revPBE+D3 run on TlCr5Se8 in No. 12 (remark: D3 may have made this false) finished: enthalpy of formation = -0.7 eV per atom
optB86b-vdW run on rhombohedral titanium trifluoride finished: computed electronic band gap = 0.0 eV
r2SCANh run on rock-salt YS in Fm-3m finished: Debye temperature θD = 378 K [lab value: Debye temperature = 387 K (NaCl structure, from elastic constants)]
PBEsol, Reuss's bound, as under hydrostatic pressure run on Mn3O4 (manganese(II,III) oxide) in No. 141 finished: incompressibility = 130 GPa [lab value: bulk modulus = 132.6 GPa (synchrotron X-ray diffraction to 7.2 GPa)]
LDA run on MgNi3C in Pm-3m finished: lattice parameter a = 3.732 Å [lab value: a = 3.812 Å (powder)]
r2SCAN0 run on full-Heusler Ni2TiIn finished: mean atomic volume = 14 Å3/atom
vdW-DF2 run on C15 HfCo2 in No. 227 finished: mean atomic volume = 14 Å3/atom [lab value: volume = 13.68 Å³/atom (diffraction)]
optB88-vdW run on EuZn2P2 in No. 164 finished: Eu spin moment = 6.72 μ_B
RPBE run on zircon-type bismuth vanadate finished: lattice parameter a = 7.491 Å, cell length c = 6.506 Å [lab value: a = 7.303, c = 6.458 Å (dreyerite, zircon type)]
DD-RSH-CAM with spin-orbit coupling run on SnGeS3 in No. 14, on the r2SCAN+rVV10 structure finished: computed electronic band gap = 2.5 eV [lab value: band gap = 2.23 eV]
r2SCAN0 run on yttrium iron garnet (YIG) finished: magnetic moment = 0.2 μ_B/atom [lab value: saturation moment per atom = 0.25 μB (garnet, approximate value)]
revPBE run on Mg4Nb2O9 in No. 165 (remark: of the electrons alone, at long wavelengths) finished: refraction index = 2.00, birefringence δ = 0.0166
PBE run on zircon-type ZrSiO4 finished: enthalpy of formation = -3.1 eV per atom [lab value: formation enthalpy = -2034 kJ/mol]
PBE0 run on alpha-diniobium carbide in No. 62 finished: mean atomic volume = 14 Å3/atom
BLYP run on sursassite (Mn2Al3Si3O11(OH)3) finished: incompressibility = 116 GPa
LDA run on Sr2AlNbO6 in Fm-3m finished: lattice parameter a = 7.692 Å [lab value: a = 7.779 Å (295 K, X-ray powder diffraction)]